PBE+D3(BJ) run on Bi2TaSe3 [P3m1] finished: enthalpy of formation = -0.25 eV per atom
LDA run on rhombohedral NbLi8O6 [R-3, no. 148] (remark: doubtful: it includes the strain energy of another functional's geometry) finished: enthalpy of formation = -2.24 eV per atom
PET-MAD-S 1.6 (machine-learned potential) run on trigonal Sn6GaAlZr10 [P-31m, no. 162] finished: enthalpy of formation = -0.71 eV per atom
GGA-PBEsol run on monoclinic SnCS4 [C2/m, no. 12] finished: enthalpy of formation = 0.10 eV per atom
GGA-PBEsol run on rhombohedral ordered HgSe0.5Te0.5 [R-3m, no. 166] finished: enthalpy of formation = -0.07 eV per atom
rev-vdW-DF2 run on trigonal AlGa2B3P6 [P3m1, no. 156] finished: enthalpy of formation = 0.08 eV per atom
GGA-PBEsol run on wurtzite HgSe [P63mc] (remark: doubtful) finished: enthalpy of formation = -0.19 eV per atom [lab value: HgSe (F-43m): formation enthalpy = -10.35 kcal/mol (298 K)]
GGA-PBE run on hexagonal Sn3P2S3 [P-62m, no. 189] (remark: doubtful: it includes the strain energy of another functional's geometry) finished: enthalpy of formation = 0.24 eV per atom
GGA-PBE run on cubic ZrSiO4 [F-43m, no. 216] finished: enthalpy of formation = -3.02 eV per atom [lab value: ZrSiO4 (I41/amd): formation enthalpy = -2024 kJ/mol (298 K, NIST-JANAF thermochemical tables)]
BLYP run on trigonal ZnMg2O3 [P3m1, no. 156], P3m1 chemical order, 33% hetero-pairs (remark: doubtful: it includes the strain energy of another functional's geometry) finished: enthalpy of formation = -2.45 eV per atom
r²SCAN+SOC run on trigonal HgCdZnSe3 [P3m1, no. 156] finished: enthalpy of formation = -0.60 eV per atom
GGA-PBE run on monoclinic CdAl3Mg10 [Cm, no. 8] finished: enthalpy of formation = -0.01 eV per atom
GGA-PBE run on rhombohedral NbScSe3 [R-3, no. 148] finished: enthalpy of formation = -1.20 eV per atom
LDA run on trigonal Zn6HgCdS8 [P3m1, no. 156] (remark: doubtful: it includes the strain energy of another functional's geometry) finished: enthalpy of formation = -0.75 eV per atom
optB88-vdW run on trigonal Nb2ZrHf3N6 [P3m1, no. 156] (remark: doubtful: it includes the strain energy of another functional's geometry) finished: enthalpy of formation = -1.82 eV per atom
optB88-vdW run on Y3Sc4N7 [R-3m], R-3m order with 14% unlike pairs (remark: doubtful: it includes the strain energy of another functional's geometry) finished: enthalpy of formation = -2.12 eV per atom
GGA-PBEsol run on sulvanite (VCu3S4) finished: enthalpy of formation = -0.63 eV per atom
MACE-MPA-0 (machine-learned potential) run on orthorhombic Mn2GeB [Pmn21, no. 31] finished: enthalpy of formation = -0.07 eV per atom
r²SCAN+D3(BJ) run on monoclinic InTlTe5 [C2, no. 5] (remark: doubtful: it includes the strain energy of another functional's geometry) finished: enthalpy of formation = -0.20 eV per atom
PET-OMat-S (machine-learned potential) run on monoclinic NiFe7 [C2/m, no. 12] finished: enthalpy of formation = 0.00 eV per atom
LDA run on tetragonal SiTi [I-4m2, no. 119] finished: enthalpy of formation = -0.35 eV per atom [lab value: SiTi (Pnma): formation enthalpy = -143 kJ/mol (mass spectrometry)]
PBE+U run on tetragonal Mn4NaF13 [I-4, no. 82] finished: enthalpy of formation = -2.69 eV per atom
MACE-MPA-0 (machine-learned potential) run on Ru2IrCo [P3m1] finished: enthalpy of formation = 0.04 eV per atom
GGA-PBE run on In2GaAl2Sb5 [Cm] finished: enthalpy of formation = -0.14 eV per atom